DFT results

r2SCAN+rVV10 run on rhombohedral Sn₂Ge₄Te₇ in R3̄m finished: elastic stiffness C11 = 68.6 GPa, elastic stiffness C12 = 30.1 GPa, elastic stiffness C13 = 26.7 GPa, elastic stiffness C33 = 36.1 GPa, elastic stiffness C14 = 6.3 GPa
r²SCAN run on cubic Zr₃Al₃N in Fd3̄m finished: interband contribution to ε_2 at 3 eV = 18, interband contribution to ε_2 at 5 eV = 11
r2SCAN+U run on MgV4O10 in Amm2 finished: elastic stiffness C11 = 166 GPa, elastic stiffness C12 = 104 GPa, elastic stiffness C13 = 30.8 GPa, elastic stiffness C22 = 194 GPa, elastic stiffness C23 = 41.2 GPa, elastic stiffness C33 = 89.0 GPa
r2SCAN+rVV10 run on monoclinic BaSrSb₄ in Pm finished: total solar absorptance of an opaque surface = 55 %, visible light transmittance of a 10 nm film = 28 %, hyperbolic bandwidth = 0.00 eV, mean interband ε″ (800–2500 nm) = 13
r²SCAN run on YSc3Ag4 in P4/mmm finished: bulk modulus = 84 GPa
r²SCAN run on rhombohedral Ni₃PtGa₃Al in R3 finished: shear modulus = 70.0 GPa, Young's modulus E = 185 GPa, Poisson coefficient = 0.32, crystallographic density D_x = 9.75 g/cm³, bulk modulus B = 172 GPa, universal anisotropic index = 0.06
r²SCAN run on orthorhombic BaFe₂Al₃ in Cmcm finished: Ba 5p orbital occupancy per atom = 5.9, band center ε_5p − E_F of occupied Ba states = -13.77 eV, Fe 3d orbital occupancy per atom = 6.8, band center ε_3d − E_F of occupied Fe states = -2.56 eV, Al 3p orbital occupancy per atom = 2.6, band center ε_3p − E_F of occupied Al states = -2.79 eV
r2SCAN+rVV10 run on trigonal HgInUCl₆ in P3̄1c finished: volume per atom = 34.1 Å^3/atom
r²SCAN run on cubic Co₂AuTe₄ in Fd3̄m finished: unscreened Drude plasma energy = 3.10 eV, ħω of the lowest plasmon = 17.74 eV, interband absorption edge = 0.49 eV, total solar absorptance of an opaque surface = 52 %, visible light transmittance of a 10 nm film = 30 %, mean interband ε″ (800–2500 nm) = 20
r2SCAN shifted to the HSE06 gap run on orthorhombic K₄Cd₂SnGe in Amm2 finished: long-wavelength index of refraction = 3.36, high-frequency dielectric constant = 11.3, index of refraction at 589 nm = 3.71, birefringence Δn at long wavelengths = 0.747, optical birefringence at 589 nm = 1.947, photon energy hν at the 1 per micron onset of direct absorption = 0.67 eV
GW (G0W0@HSE06) run on orthorhombic CaMgSi (calcium magnesium silicide) in Pnma finished: calculated smallest valence-to-conduction band separation at the same k-point = 0.59 eV, renormalisation factor Z at the valence-band maximum = 0.75, quasiparticle renormalization factor Z at the CBM = 0.76; vs measured: band gap 0.26 eV (photoemission)
r²SCAN run on cubic Pt₆CuGa in Fm3̄m finished: N(E_F) with SOC = 0.91 per eV per atom
r²SCAN run on orthorhombic HfPdAg in Cmcm finished: volume per atom = 17.6 Å^3/atom
r²SCAN run on orthorhombic AgPt₃O₆ in Cmmm finished: μ_Ag = 0.23 μB
r²SCAN run on ScAg5Zn6 in Immm finished: volume per atom = 16.0 Å^3/atom
r2SCAN+rVV10 run on rhombohedral Tl₃In₃SnBr₈ in R3̄m finished: m_e* = 0.31 m_e
r²SCAN run on ZnScInS4 in Imma finished: elastic stiffness C44 = 44.1 GPa, elastic stiffness C55 = 40.5 GPa, elastic stiffness C66 = 22.5 GPa
r²SCAN run on La2Ni3InGe4 in P-4m2 finished: reflectance (λ = 450 nm) = 46 %, reflectance (λ = 550 nm) = 49 %, reflectance (λ = 633 nm) = 47 %, reflectance (λ = 650 nm) = 47 %
r²SCAN run on monoclinic MgRhAu in Cm finished: Fermi-level density of states = 0.54 per eV per atom
r2SCAN+rVV10 run on tetragonal Rb₂MgGeTe₄ in I4̄2m finished: distance to the convex hull = 0.0 meV per atom, atomization energy per atom = 3.06 eV per atom, crystallographic density D_x = 4.67 g/cm³, formation energy with SOC = -0.858 eV per atom
r2SCAN+rVV10 run on triclinic FrSnSe₃ in P1̄, Mössbauer hyperfine parameters of 119Sn finished: δ(Sn) relative to CaSnO₃ or SnO₂ = 1.47 mm/s, Mössbauer quadrupole splitting of tin = 0.53 mm/s, V_zz(Sn) = -6.14 ×10²¹ V/m², asymmetry parameter η of the Sn EFG tensor = 0.48
r²SCAN run on orthorhombic Rh₆Ga₅ in Immm finished: reflectance (λ = 450 nm) = 45 %, reflectance (λ = 550 nm) = 47 %, reflectance (λ = 633 nm) = 51 %, reflectance (λ = 650 nm) = 51 %
r2SCAN+rVV10 run on triclinic Li₂PbSnCl₈ in P1̄ finished: mean atoms-in-molecules (AIM) basin volume for Li = 3.8 Å^3, mean atoms-in-molecules (AIM) basin volume for Pb = 24.7 Å^3, mean atoms-in-molecules (AIM) basin volume for Sn = 12.5 Å^3, mean atoms-in-molecules (AIM) basin volume for Cl = 32.1 Å^3
r2SCAN+rVV10 run on orthorhombic Ba₂LaAlTe₅ in Cmc2₁ finished: elastic stiffness C11 = 67.4 GPa, elastic stiffness C12 = 19.3 GPa, elastic stiffness C13 = 26.2 GPa, elastic stiffness C22 = 41.4 GPa, elastic stiffness C23 = 22.3 GPa, elastic stiffness C33 = 43.6 GPa